crystal  space group  system  theory  remark  result  measured
Fr2PtH4  I4/mmm  -  DFT (PBEsol)  doubtful  directionally averaged hole effective mass (harmonic mean) 4.727 m₀  -
CaBr2  Pnma, no. 62  -  hybrid DFT (HSE06)  -  volume per atom 35.1 Å3/atom  CaBr2 (Pnnm): volume = 32.74 Å³/atom (diffraction)
TaSe2  R-3m  +1.6% uniaxial strain along [1-100]  rev-vdW-DF2  -  average DOS within approximately ±0.2 eV of the Fermi level 0.563 states/eV per atom; average v_F 4.834 10⁵ m/s; strain energy per atom 2.051 meV per atom; σ_uniaxial (tensile > 0) 1.844 GPa  -
UCdO4  R-3m, no. 166  under biaxial strain of +4.5% in the (0001) plane  DD-RSH-CAM  -  calculated electronic band gap 4.57 eV  -
TiPdAu  I4mm  -  PBEsol+DMFT  -  largest paramagnetic-state d-shell local moment at long times 0.134 μ_B; maximum equal-time d-shell moment 1.609 μ_B; quasiparticle mass renormalization 1.161  -
Tl2S  C2/m  -  DFT (PBEsol)  -  calculated electronic band gap 0.00 eV  Tl2S (R-3): band gap = 1.2 eV
TaW5Re  Fmm2, no. 42  -  MACE-MPA-0 (machine-learned potential)  -  lowest zone-centre optic mode frequency (negative when imaginary) 52.16 cm⁻¹  -
TiAl7  Fm-3m, no. 225  -  WC  -  volume per atom 16.0 Å3/atom  -